First-principles data

DFT-PBEsol gives a manganese substitutional on cobalt (Mn_Co) in Co2 Yb1 (Fd-3m) (1 in 16) an a of 7.022 Å, an average nearest-neighbor distance at the 6-coordinate dopant site of 2.498 Å and a volumetric strain based on volume per atom of 0.734 %.

DFT-r2SCAN predicts that Ag2 Pd9 Pt1 (P4/mmm) has an a of 3.928 Å and a c-axis length of 11.89 Å.

Experiment gives LiNbS2 (P63/mmc) a = 3.331, c = 12.9 Å (diffraction). DFT-r2SCAN predicts that 2H-LiNbS2 (P63/mmc) has an a of 3.367 Å, a c-axis length of 12.90 Å, a D_calc of 4.298 g cm⁻³, a mean nearest-neighbor separation of 2.514 Å and an average distance between S and its 6 nearest neighbours of 2.526 Å.

As measured, WP2 (C2/m) has a = 8.49, b = 3.162, c = 7.456 Å (alpha, monoclinic OsGe2-type, single crystal, single-crystal X-ray diffraction, on the paper's own axes). DFT-r2SCAN predicts that WP₂ (tungsten diphosphide) (C2/m) has an a of 8.485 Å, a unit cell dimension b of 3.191 Å and a c-axis length of 7.471 Å.

DFT-r2SCAN predicts that a barium substitutional on calcium (Ba_Ca) in Ca1 O6 Sr2 Ta1 (P2₁/c) (1 in 4) has an a of 5.845 Å, a unit cell dimension b of 6.034 Å, a c-axis length of 10.16 Å, an average nearest-neighbor distance at the 6-coordinate dopant site of 2.510 Å and a volumetric strain based on volume per atom of 2.518 %.

DFT-PBEsol predicts that a gold substitutional on cobalt (Au_Co) in L12 TiCo₃ (1 in 24) has an a of 3.572 Å, an average nearest-neighbor distance at the 12-coordinate dopant site of 2.605 Å and a volumetric strain based on volume per atom of 2.121 %.

DFT-r2SCAN gives a lithium substitutional on copper (Li_Cu) (next to 4 Ag and 8 Al) in Ag1 Al12 Cu3 (Fmmm) (1 in 6) an a of 5.583 Å, a unit cell dimension b of 5.581 Å, a c-axis length of 31.03 Å, an average nearest-neighbor distance at the 12-coordinate dopant site of 2.780 Å and a volumetric strain based on volume per atom of 0.617 %.

DFT-r2SCAN gives a zinc substitutional on iron (Zn_Fe) in cubic strontium ferrate(IV) (1 in 8) an a of 3.831 Å, an average nearest-neighbor distance at the 6-coordinate dopant site of 2.031 Å and a volumetric strain based on volume per atom of 0.394 %.

DFT-r2SCAN gives a niobium substitutional on tantalum (Nb_Ta) in Fe4 Hf1 Ta1 (F-43m) (12.5% Nb) an a of 6.941 Å, an average nearest-neighbor distance at the 16-coordinate dopant site of 2.914 Å and a volumetric strain based on volume per atom of 0.106 %.

DFT-r2SCAN predicts that an indium substitutional on platinum (In_Pt) in 1T-platinum ditelluride (1 in 9) has an a of 4.045 Å and an average nearest-neighbor distance at the 6-coordinate dopant site of 2.902 Å.

rVV10 predicts that a phosphorus substitutional on arsenic (P_As) in As₂Te₃ (arsenic tritelluride) (P-1) (1 in 14) has an a of 4.161 Å, a unit cell dimension b of 4.163 Å, a c-axis length of 10.16 Å, an average nearest-neighbor distance at the 6-coordinate dopant site of 2.990 Å and a volumetric strain based on volume per atom of 0.248 %.

DFT-PBEsol gives Ag1 Cl6 Sn2 Tl1 (P1) an a of 6.707 Å, a unit cell dimension b of 7.373 Å and a c-axis length of 7.502 Å.

DFT-PBEsol predicts that a (11-20)-cut slab of Al1 Au1 Ti1 (about 9 Å thick) has an a of 5.681 Å, a unit cell dimension b of 7.637 Å, a mean nearest-neighbor separation of 2.656 Å and a thickness t measured between outermost atomic centres of 6.953 Å.

DFT-HSE06 predicts that Bi substituting for Y in beta-Y2Si2O7 (C2/m) (1 in 6) has an a of 6.901 Å, a unit cell dimension b of 9.043 Å, a c-axis length of 4.731 Å, an average nearest-neighbor distance at the 6-coordinate dopant site of 2.364 Å and a volumetric strain based on volume per atom of 1.040 %.

r2SCAN+rVV10 gives a sulfur substitutional on tellurium (S_Te) (site 2 of 5) in Mo3 Se3 Te5 W1 (P1) (1 in 10) an a of 3.423 Å, a unit cell dimension b of 5.930 Å, a c-axis length of 14.27 Å, an average nearest-neighbor distance at the 3-coordinate dopant site of 2.415 Å and a volumetric strain based on volume per atom of -1.494 %.

DFT-r2SCAN predicts that a phosphorus substitutional on nitrogen (P_N) (next to 3 In, 2 Sc and 1 Y) in In1 N4 Sc1 Y2 (Pmm2) (1 in 16) has an a of 4.826 Å, a unit cell dimension b of 4.849 Å, a c-axis length of 9.514 Å, an average nearest-neighbor distance at the 6-coordinate dopant site of 2.543 Å and a volumetric strain based on volume per atom of 3.727 %.